Q: What does DFT-LDA give for a neutral Ba-site vacancy (site 1 of 2) in Ba3LiO9Ta2 (P-3m1) (30-atom cell)?
A: The N(E) within ~0.4 eV of E_F is 0.768 states/eV per atom.

Q: What does r²SCAN give for C3Hf4O2Zr2 (C2)?
A: The N(E) within ~0.4 eV of E_F is 0.271 states/eV per atom, the arithmetic mean of the Voigt and Reuss shear moduli is 122.8 GPa, the Hill-averaged Young's modulus is 306.4 GPa, the Zr6C3O2–Hf6C3O2 mixing energy (C2/m endmembers as reference) is -1.950 meV atom⁻¹, the Poisson's ratio (Hill) is 0.247 and the v_L (polycrystal) is 5.799 km s⁻¹.

Q: What does HISS give for AlGaPSb (Cm)?
A: The theoretical band gap E_g is 1.21 eV.

In the lab, Ba2BiO6Ta (R-3) shows a band gap of 3.2 eV (film, 40 nm, optical absorption).
Q: What does GGA-PBEsol give for a substitutional Cd impurity at the Bi site in Ba2BiO6Ta (R-3) (1 in 7)?
A: The theoretical largest energy gap near the Fermi level is 2.641 eV and the theoretical energy separation between the highest filled and lowest empty states is 0.000 eV.

Q: What does vdW-DF-cx give for a substitutional Rh impurity at the Cu site in anti-ReO3 cuprous nitride (1 in 24) (remark: doubtful: it includes the strain energy of another functional's geometry)?
A: The substitution energy E_sub is 1.19 eV.

Task: estimate the GGA-PBEsol result for a substitutional Co impurity at the Ni site in LaNiP2Rh (Cmme) (1 in 6).
Answer: N(E) within ~0.4 eV of E_F 0.444 states/eV per atom

Task: estimate the MACE-MPA-0 (machine-learned potential) result for Ta3V3N10 (Amm2) (remark: doubtful: the cell and its end members may not have kept one structure).
Answer: Ta3N5–V3N5 mixing energy (Cmcm endmembers as reference) 32.54 meV atom⁻¹

Q: What does GGA-PBEsol give for the (001) surface of Bi2SO6 (C2/c) (3.9 Å film)?
A: The surface formation energy is 0.35 J m⁻².

Task: estimate the r²SCAN result for a neutral Ge-site vacancy (site 3 of 5) in Ge5N8Si (Pm) (28-atom cell) (remark: doubtful).
Answer: highest spin magnetic moment among all atomic sites 0.632 μB

Q: What does DFT-LDA give for a (101) slab of Rh5Zn (about 10 Å thick ({331} on the underlying cubic axes), with Ir for the outermost Rh)?
A: The N(E) within ~0.2 eV of E_F is 1.297 states/eV per atom.

Task: estimate the r²SCAN+rVV10 result for a substitutional Ta impurity at the Zr site in NiPdSnZr (F-43m) (1 in 8).
Answer: substitution energy E_sub 1.46 eV

Task: estimate the HSE result for the (10-11) surface of Au6Cu7 (R-3m) (8.4 Å film).
Answer: E_vac − E_F 4.60 eV

Task: estimate the GW (G0W0 from r²SCAN) result for a neutral Cu-on-S antisite in Cs2Cu2SSe (Amm2) (36-atom cell) (remark: doubtful).
Answer: theoretical largest energy gap near the Fermi level 1.583 eV

Task: estimate the r²SCAN result for francium astatide (FrAt) (Pm-3m).
Answer: length of lattice vector a 4.791 Å

Q: What does rev-vdW-DF2 give for As4Ca3Hg2 (C2/m)?
A: The N(E) within ~0.4 eV of E_F is 0.140 states/eV per atom.

Q: What does r²SCAN+D3(BJ) give for a sheet of ScSbSe3 (P21/m) (2 layers)?
A: The theoretical direct band gap is 1.171 eV.

Q: What does r²SCAN+rVV10 give for a substitutional Zn impurity at the Fe site (next to 5 Co and 3 Fe) in Co3Fe5 (R-3m) (1 in 20) (remark: doubtful: it includes the strain energy of another functional's geometry)?
A: The substitution energy E_sub is 0.67 eV.

Q: What does r²SCAN+D3(BJ) give for a sheet of VTe2H (R3m) (2 layers)?
A: The effective mass of electrons is 0.61 mₑ.

Q: What does HSE give for a substitutional Pb impurity at the Al site in AlNi4 (C2/m) (1 in 6)?
A: The substitution energy E_sub is 2.31 eV.

Task: estimate the SevenNet-l3i5 (machine-learned potential) result for the (100) surface of AuLa2Rh2 (P4/mbm) (3.7 Å film).
Answer: surface formation energy 0.81 J m⁻²

Task: estimate the HSE result for the (11-20) surface of CaHg2 (P6/mmm) (7.3 Å film).
Answer: theoretical band gap E_g 0.00 eV

Q: What does GGA-PBEsol give for the (11-20) surface of AgAlAu4Mg2 (R-3m) (4.5 Å film)?
A: The N(E) within ~0.2 eV of E_F is 0.395 states/eV per atom.

Q: What does GGA-PBEsol give for a (10-10) slab of AlCu2 (about 11 Å thick ({211} on the underlying cubic axes), with Pt for the outermost Al)?
A: The N(E) within ~0.2 eV of E_F is 0.353 states/eV per atom.

Task: estimate the r²SCAN+rVV10 result for the (110) surface of Cu5Ni4 (I4/mmm) (10.5 Å film).
Answer: N(E) within ~0.2 eV of E_F 0.779 states/eV per atom, spin polarization near E_F -60.91 % and highest spin magnetic moment among all atomic sites 0.835 μB